formula & symmetry & case & method & computed band gap [eV] & experiment \\
\hline
Be$_{3}$MgO$_{4}$ & I$\bar{4}$2m, #121 & -1.5% biaxial strain in the (100) plane & r2SCAN meta-GGA & 6.78 & - \\
Ag2SiF6 & Fm-3m & - & MS2 & 2.45 & - \\
cubic perovskite BaSnO$_{3}$ & - & - & PW91 & 0.35 & band gap = 2.99 eV (cubic perovskite, single crystal, 300 K, optical absorption) \\
Na2TaNbO6 & R-3 & - & HSE06@PBE & 4.22 & - \\
Al2Cu & P-3m1 & +2.4% biaxial strain in the (0001) plane, other dimensions held & RPBE & 0.00 & unstrained Al2Cu (Al2Cu type, I4/mcm): band gap = 0 eV (a metal, no gap) \\
CoCuSi$_{4}$ & R$\bar{3}$m, #166 & +3% biaxial strain in the (0001) plane & DFT (PBE) & 0.00 & - \\
rhodochrosite (MnCO3) & - & -1% (0001) biaxial strain & DFT (PBE) & 2.38 & - \\
LiGeNO & Pca21 & - & HSE06@PBE & 5.02 & - \\
Li2CdSiO4 & C2/m & +1.2% biaxial strain in the (001) plane & HSE06@PBE & 3.98 & - \\
LuFe$_{2}$B$_{2}$C & I4/mmm, #139 & - & DFT (PBEsol) & 0.00 & - \\
CoAgAl2 & P4/mmm & -2% biaxial strain in the (001) plane & DFT (PBE) & 0.00 & - \\
RuAsP & Pmn2$_{1}$, #31 & -2.25% uniaxial strain along [001], other dimensions held & HSE06 hybrid DFT & 1.01 & unstrained RuAsP (phase not stated): optical gap = 0.8 eV (298 K, approximate, sintered powder, diffuse reflectance) \\
α-Si$_{3}$N$_{4}$ & P31c, #159 & -0.75% biaxial strain in the (0001) plane & GLLB-SC & 7.52 & unstrained Si3N4 (P31c): optical gap = 5.6 eV (powder, diffuse reflectance edge) \\
MnZnSb$_{2}$O$_{7}$ & C2, #5 & - & HSEsol & 1.57 & - \\
hexagonal LiIO$_{3}$ & - & - & r2SCAN meta-GGA & 3.69 & band gap = 4.37 eV (298 K) \\
CdZnGa4O8 & F-43m & -3.6% biaxial strain in the (110) plane & HSE06@PBE & 3.61 & - \\